Computed values

MgVRu2 (P4/mmm, tetragonal) by TM (remark: doubtful: it includes the strain energy of another functional's geometry) → formation energy -0.21 eV atom⁻¹
SnSi7C8 (Fmm2, orthorhombic) by PBEsol+D3(BJ) (remark: doubtful: it includes the strain energy of another functional's geometry) → formation energy -0.13 eV atom⁻¹
Sc2IrPt3 (R-3m, rhombohedral) by BLYP (remark: doubtful: it includes the strain energy of another functional's geometry) → formation energy -0.87 eV atom⁻¹
Ta3Cr2Mn (Cmmm, orthorhombic) by PET-OMat-S (machine-learned potential) → formation energy -0.13 eV atom⁻¹
HfCoSi3 (Cmmm, orthorhombic) by r²SCAN → formation energy -0.55 eV atom⁻¹
Ag2BrCl3 (Pm), sheet, 1 layer by rVV10 → formation energy -0.42 eV atom⁻¹
Nb6CuP2 (P-62m, hexagonal) by MS-PBEl → formation energy -0.44 eV atom⁻¹
Bi2Sb4SeTe8 (C2/m, monoclinic), two-dimensional crystal, layer number N = 1 by DFT-LDA (remark: doubtful: it includes the strain energy of another functional's geometry) → formation energy -0.11 eV atom⁻¹
Pt6Ni5Al (C2/m, monoclinic) by HSE (remark: doubtful: it includes the strain energy of another functional's geometry) → formation energy -0.52 eV atom⁻¹
CsRbH2BrCl3 (C2, monoclinic) by RPA@r²SCAN → formation energy -1.36 eV atom⁻¹
Y3Co2Ni (P4/mmm) by r²SCAN → formation energy -0.21 eV atom⁻¹
In3AlGa2N5As (Cm) by BLYP (remark: doubtful: it includes the strain energy of another functional's geometry) → formation energy -0.14 eV atom⁻¹
CaPbSn2Te2S2 (Imma) by MACE-MPA-0 (machine-learned potential) → formation energy -0.68 eV atom⁻¹
KTlSe2 (I4/mcm, tetragonal) by HSE → formation energy -0.74 eV atom⁻¹
Mo2SeTe3 (Pm, monoclinic), two-dimensional crystal, layer number N = 1 by r²SCAN+D3(BJ) → formation energy -0.30 eV atom⁻¹
ZnAs2 (P21/c) by HSE (remark: doubtful: it includes the strain energy of another functional's geometry) → formation energy -0.25 eV atom⁻¹; vs observed: formation enthalpy -73.61 kJ/mol (emf of a molten-salt cell)
Ir4Co6AgRh (Fmm2) by GGA-PBEsol → formation energy 0.15 eV atom⁻¹
LuAlHF5 (I4mm) by r²SCAN+D4 (remark: doubtful: it includes the strain energy of another functional's geometry) → formation energy -3.47 eV atom⁻¹
Ga4AlP3Sb2 (Cm) by r²SCAN → formation energy -0.39 eV atom⁻¹
Ba3Mg2Zn (P4/mmm, tetragonal) by r²SCAN → formation energy -0.08 eV atom⁻¹
Hf3Ti2S10 (C2/m, monoclinic), two-dimensional crystal, layer number N = 1 by rVV10 → formation energy -1.49 eV atom⁻¹
W4AlIn3O16 (P-1, triclinic) by r²SCAN → formation energy -2.14 eV atom⁻¹
tin monosulfide (Cmc21, orthorhombic), two-dimensional crystal, layer number N = 1 by r²SCAN+rVV10 → formation energy -0.44 eV atom⁻¹
BaSrSnS4 (P21/m) by WC (remark: doubtful: it includes the strain energy of another functional's geometry) → formation energy -1.58 eV atom⁻¹